Calculated properties

GaS [R-3m, no. 166], V_Ga^{0} defect, +2.4% biaxial strain in the (0001) plane, 52-atom supercell by r²SCAN+D4 => calculated largest gap near E_F 1.253 eV, calculated energy separation between the highest filled and lowest empty states 0.000 eV; vs observed: GaS (3-layer polytype, R-3m): band gap 2.55 eV (film, room-temperature photoluminescence)